DFT results

HfTi₂Al₄ in I4/mmm, no. 139 by PBEsol (remark: without LO-TO splitting) => highest-frequency Γ mode without LO–TO splitting 414 cm-1
ordered AlP₀.₈As₀.₂ in I4̄m2, no. 119, at a pressure of 1 GPa by PBEsol (remark: without LO-TO splitting) => highest-frequency Γ mode without LO–TO splitting 472 cm-1
Co₂FeSi in Fm3̄m, no. 225, biaxial ε_∥ = +0.75%, (001) plane by PET-OMat-S (machine-learned potential) (remark: without LO-TO splitting) => highest-frequency Γ mode without LO–TO splitting 297 cm-1
Mg2PbGeSb4 in I-4 by r²SCAN (remark: without LO-TO splitting) => highest-frequency Γ mode without LO–TO splitting 266 cm-1
TiMnCoGe in F4̄3m, no. 216 by PBEsol (remark: without LO-TO splitting) => highest-frequency Γ mode without LO–TO splitting 287 cm-1
L12 Fe₃Pt in Pm3̄m, no. 221, biaxial ε_∥ = -3%, (111) plane by r²SCAN (remark: without LO-TO splitting) => highest-frequency Γ mode without LO–TO splitting 300 cm-1
KSrMg₄ in F4̄3m, no. 216 by r²SCAN (remark: without LO-TO splitting) => highest-frequency Γ mode without LO–TO splitting 222 cm-1
CSe2 in Pa-3 by HSE06+D3 (remark: without LO-TO splitting) => highest-frequency Γ mode without LO–TO splitting 1330 cm-1
MgRuPdIn in F-43m, -2.4% biaxial strain in the (111) plane, other dimensions held by PBEsol (remark: without LO-TO splitting) => highest-frequency Γ mode without LO–TO splitting 310 cm-1
CaO in P4₂/mnm, no. 136 by r²SCAN (remark: without LO-TO splitting) => highest-frequency Γ mode without LO–TO splitting 495 cm-1; vs measured: CaO (Fm-3m): highest zone-centre phonon = 295 cm⁻¹ (infrared dielectric response)
TiV₂Ru in F4̄3m, no. 216 by PBEsol (remark: without LO-TO splitting) => highest-frequency Γ mode without LO–TO splitting 290 cm-1
Ba₂RuRhSi₂ in P4̄m2, no. 115 by PET-MAD-S 1.6 (machine-learned potential) (remark: without LO-TO splitting) => highest-frequency Γ mode without LO–TO splitting 344 cm-1
PtAl in Pmmn, no. 59 by HSE12s (remark: without LO-TO splitting) => highest-frequency Γ mode without LO–TO splitting 338 cm-1
PdPt₇Si₄ in I4̄2m, no. 121 by PBEsol (remark: without LO-TO splitting) => highest-frequency Γ mode without LO–TO splitting 436 cm-1
Ca₂OTe in I4̄2d, no. 122 by SevenNet-l3i5 (machine-learned potential) (remark: without LO-TO splitting) => highest-frequency Γ mode without LO–TO splitting 401 cm-1
PdTl₂Cl₆ in Fm3̄m, no. 225 by PBEsol (remark: without LO-TO splitting) => highest-frequency Γ mode without LO–TO splitting 345 cm-1